Computed values

PET-OMat-S (machine-learned potential) predicts that neutral V_Cu in orthorhombic CuFe2Ge2 (#51) (30-atom host supercell, chemical potentials taken from the elemental phases) has a defect formation energy of 0.45 eV.
DFT (LDA) gives a nanosheet of niobium ditelluride a density of states within about 0.4 eV of the Fermi level of 0.848 states/eV per atom.
DFT-PBEsol predicts that NdScO3 (Pnma) has a volume of 12.6 Å³/atom. In the lab, it shows a volume of 12.91 Å³/atom (diffraction).
PET-OMat-S (machine-learned potential) predicts that neutral V_Hf in cubic MgHfNi4 (#216) (24-atom host supercell, chemical potentials taken from the elemental phases) has a defect formation energy of 3.02 eV.
DFT-r2SCAN gives Al_Mg in tetragonal MgTiTa (#129) (doped with 5.56% aluminum) a lattice constant a of 3.288 Å, a lattice constant c of 10.58 Å, a mean distance from the doped site to its 13 nearest neighbours of 3.102 Å and a change in volume per atom of -0.809 %.
DFT-r2SCAN gives the (11-20) surface of Mg4Au3Cu (R-3m) (11.4 Å film) a work function of 4.03 eV.
mBEEF gives the (100) surface of tetragonal Tl2HgSnTe4 (#121) (8.4 Å thick film) an electron affinity of 4.37 eV.
DFT-PBEsol predicts that tetragonal HfMoO4 (#141) has a bulk modulus of 277 GPa.
DFT-HSE06 predicts that neutral V_Bi (4-fold site) in tetragonal KMg4Bi3 (#123) (32-atom supercell) has a calculated widest gap near the Fermi level of 0.474 eV, a calculated gap between filled and empty levels of 0.000 eV, a net spin moment of the cell of 1 μB and a largest spin moment on one atom of 0.079 μB.
DFT-PBEsol predicts that orthorhombic Pd7PbAs2 (#69) has a calculated band gap of 0.00 eV.
DFT-HSE06 gives hexagonal Ca3SeC3 (#187) a mean electron mass of 1.06 m_e.
DFT-r2SCAN gives neutral C_i in tetragonal ZrPtIn5 (#123) (28-atom supercell) a largest shift of a host atom of 0.404 Å.